We ran MS2 on B1 KF (remark: without LO-TO splitting) and found that its top zone-centre optical mode is 184 cm⁻¹. Experiment gives it a highest zone-centre phonon of 185.8 cm⁻¹.